NbW2S4Se2 in Cm, sheet, 1 layer by PBE+D3(BJ) (remark: doubtful) => work function 5.73 eV
TiPdGe (titanium palladium germanide) in P-62m, hexagonal, (10-10) face, 18.9 Å film by DFT (r2SCAN) => work function 4.41 eV
In2GaAl3As6 (indium gallium aluminum arsenide) in C2/m, monoclinic, (100) face, 13.6 Å film by vdW-DF => work function 4.20 eV
silver subfluoride (Ag2F), (10-10) face, 10.2 Å film by DFT-PBEsol => work function 5.09 eV
CoNiAl2 intermetallic in Pmma, orthorhombic, (100) face, 8.1 Å film by DFT-PBE => work function 4.82 eV
B20 RuGe(001) slab, 9.7 Å film by DFT (LDA) => work function 4.87 eV
TiCrC2 (titanium chromium carbide) in R-3m, rhombohedral, (11-20) face, 5.9 Å film by DFT-PBEsol (remark: doubtful) => work function 4.35 eV
ZrTaN2 (zirconium tantalum nitride) in P-6m2, hexagonal, (11-20) face, 9.2 Å film by DFT-PBE => work function 3.90 eV
Nb2W in Fmmm, (001) surface, 6.9 Å film by DFT-PBE => work function 4.55 eV
Si2CGe in R3m, (11-20) surface, 5.3 Å film by DFT-PBE => work function 4.97 eV
Mn2FeSn in Ama2, (100) surface, 8.6 Å film by DFT (LDA) => work function 4.39 eV
Cr3Te4 (chromium telluride) in C2/m, monoclinic, (110) face, 3.7 Å film by DFT-PBEsol => work function 4.61 eV [observed: Cr3Te4 (C2/m): work function = 5.49 eV (film, 7 nm, synchrotron photoemission)]
marcasite-type FeSe2(100) slab in Pnnm, orthorhombic, 7.1 Å film by DFT (r2SCAN) (remark: doubtful) => work function 4.94 eV
ordered Hf0.25Ti0.75(0001) slab in P6_3/mmc, hexagonal, 4.7 Å film by DFT-PBEsol => work function 4.03 eV
t-Te(0001) slab, 17.9 Å film by rSCAN => work function 5.18 eV [observed: Te (hexagonal, P3121): work function = 4.95 eV]
Fe2SbAsS2(010) slab in P-1, triclinic, 10.8 Å film by DFT-PBEsol (remark: doubtful) => work function 4.65 eV
VO2, (001) film, about 7 Å thick, with Mn for the outermost V by DFT (LDA) => work function 5.07 eV
InAl2 intermetallic in P-3m1, trigonal, (10-10) face, 15.9 Å film by PBE+D3(BJ) => work function 3.84 eV
RbSn3, (0001) film, about 8 Å thick, with Li for the outermost Rb by DFT-PBE => work function 3.27 eV
MnCo3 intermetallic in Pm-3m, cubic, (111) face, 7.9 Å film by optB86b-vdW (remark: doubtful) => work function 5.38 eV
CrP, (001) film, about 9 Å thick, with Sb for the outermost P by DFT-PBE => work function 4.65 eV
millerite (NiS) in R3m, (11-20) surface, 14.1 Å film by optB86b-vdW => work function 5.42 eV
CaAg intermetallic in Cmcm, orthorhombic, (001) face, 7.0 Å film by DFT-PBE => work function 3.25 eV
WIrO4 in Cmmm, (100) surface, 13.2 Å film by DFT-PBE => work function 5.65 eV